## Y3Pt2Ga4 (C2/m)
PET-OMat-S (machine-learned potential) results
frequency of the lowest Γ-point optical mode (negative values denote imaginary frequencies): 54.94 1/cm

## MgAl2GeN4 (Pm)
DFT-r2SCAN results
lattice parameter along the a axis: 5.068 angstrom
b-axis lattice constant: 3.130 angstrom
lattice parameter c: 5.571 angstrom

## Rb2PdBr2ClI (Amm2)
DFT-PBEsol results
transverse wave speed cT in a polycrystalline solid: 1.296 km/s
Debye characteristic temperature from elastic data: 128.8 K

## Lu3ScGe4 (Cm)
PET-OMat-S (machine-learned potential) results
mean atomic volume: 21.0 Å³ per atom

## IrRh3 (Pmmm), (110) surface, 6.6 Å film
DFT (LDA) results
remark: doubtful: it includes the strain energy of another functional's geometry
surface formation energy: 2.68 J m-2

## Ti2V2C3 (C2/m), (001) surface, 4.9 Å film
DFT-HSE06 results
calculated bandgap: 0.00 eV

## Ag3Cu4 (I4mm)
DFT-r2SCAN results
formation energy per atom: 0.08 eV/atom

## BiSeBr (P63mc)
HSE06+D3 results
calculated min. direct gap: 2.018 eV
experimental value: BiSeBr (Pnma): smallest direct gap 1.54 eV (film, room-temperature photoluminescence peak)

## Ti2Co3Sn2 (R3m), Al substitutional on Co (AlCo) (site 2 of 3), 1 out of 12
r2SCAN+rVV10 results
near-Fermi-level density of states (DOS, window half-width ≈ 0.4 eV): 0.267 states/eV per atom
spin polarisation of the electronic states near the Fermi level: 44.07 %
net μ_spin per cell: 8 μ_B
maximum site-projected spin moment: 1.476 μ_B

## InCoTiS3 (P2_1/m)
DFT-r2SCAN results
lattice parameter along the a axis: 8.200 angstrom
b-axis lattice constant: 3.497 angstrom
lattice parameter c: 9.132 angstrom

## Nb5W2Mo5 (C2/m), Ta substitutional on Nb (TaNb) (next to 6 Mo, 6 Nb and 2 W), 1 out of 15
DFT-r2SCAN results
substitution energy E_sub: -0.09 eV

## Hf2Pt3S7Se3 (Cm), two-dimensional crystal, 2L
HSE06+D3(BJ) results
calculated bandgap: 1.40 eV

## Co2AlSi (Fm-3m), Ga substitutional on Si (GaSi), 1 out of 8
DFT-r2SCAN results
lattice parameter along the a axis: 5.583 angstrom
mean distance between the dopant and its 8 nearest neighbours: 2.465 angstrom
volumetric strain based on volume per atom: 0.764 %

## ZnTe (P6_422), Ta substitutional on Zn (TaZn), 1 out of 12
N12 results
remark: doubtful
substitution energy E_sub: 2.46 eV

## ordered GaP0.25As0.5Sb0.25 (P-4m2), neutral vacancy on the Sb sublattice (VSb), supercell size: 32 atoms, reference: pure elements
DFT-HSE06 results
remark: doubtful: it includes the strain energy of another functional's geometry
formation energy: 3.09 eV

## Pt8CuAg (P4/m)
DFT-PBEsol results
mean atomic volume: 14.8 Å³ per atom

## KGdTe4(100) surface (P4/nbm), 10.1 Å thick layer
DFT-HSE06 results
ionization potential: 5.09 eV

## HgSnBi2(11-20) surface (R-3m), 8.8 Å thick layer
rev-vdW-DF2 results
near-Fermi-level density of states (DOS, window half-width ≈ 0.2 eV): 0.690 states/eV per atom

## ordered Al0.5Ga0.5SbO4 (Cm)
DFT-r2SCAN results
conduction-band effective mass: 0.31 m_0

## Cd2ZnSe3 (P31m)
r2SCAN+D3(BJ)-ATM results
calculated largest Eg near the Fermi energy: 1.250 eV
calculated energy separation between the highest filled and lowest empty states: 1.250 eV
experimental value: Cd2ZnSe3 (alloy, P63mc): band gap 1.99 eV (295 K, photoluminescence)

## TiMo3S4Se2Te2 (Cm)
r2SCAN+D3(BJ) results
remark: doubtful: the cell and its end members may not have kept one structure
alloy formation enthalpy from the Pm parent compounds Mo2S2SeTe and Ti2S2SeTe: 36.72 meV per atom

## La2ScRh4P3 (P-4m2), Sb substitutional on P (SbP) (8-fold site), 1 out of 12
DFT-HSE06 results
remark: doubtful: it includes the strain energy of another functional's geometry
substitution energy E_sub: 0.46 eV

## Hf5NbRu6 (Immm)
DFT-PBEsol results
frequency of the lowest Γ-point optical mode (negative values denote imaginary frequencies): 97.00 1/cm

## NbRh(101) surface (P4/mmm), 6.8 Å thick layer
PET-OMAD-S (machine-learned potential) results
surface formation energy: 2.22 J m-2

## orthorhombic SrCuO2(100) surface, 5.4 Å thick layer
DFT-r2SCAN results
average nearest-neighbor distance: 1.996 angstrom
slab thickness between the outermost nuclei: 3.987 angstrom
closest atom–atom distance: 1.861 angstrom

## HfNb2N(100) surface (P4/nmm), 6.5 Å thick layer
DFT-HSE06 results
work function Φ: 3.56 eV

## RbVCl6(010) surface (C2/m), 10.3 Å thick layer
DFT-HSE06 results
ionization potential: 8.11 eV

## Rb2PbTe2 (Ibam), neutral Pb vacancy, 30-atom cell
DFT-PBEsol results
remark: doubtful: the moment doesn't fit the electron count, so bands are partly filled on this k-mesh
net μ_spin per cell: 1.889 μ_B
maximum site-projected spin moment: 0.129 μ_B

## Cs2SeO4 (Fmmm)
DFT-r2SCAN results
ρ: 5.585 g/cm3
average nearest-neighbor distance: 2.128 angstrom
mean interatomic distance between selenium and its 6 nearest neighbouring atoms: 1.902 angstrom
experimental value: Cs2SeO4 (Pnma): density 4.4528 g/cm³ (293 K)

## ZrTiN(100) surface (Pmmn), 9.5 Å thick layer
HISS results
calculated bandgap: 0.00 eV

## Ba8RhAu2Cu (P2/m), neutral Cu interstitial, 24-atom cell
DFT-PBEsol results
near-Fermi-level density of states (DOS, window half-width ≈ 0.4 eV): 0.749 states/eV per atom

## TaNbCrRu(110) surface (P4mm), 10.9 Å thick layer
DFT (LDA) results
near-Fermi-level density of states (DOS, window half-width ≈ 0.2 eV): 1.016 states/eV per atom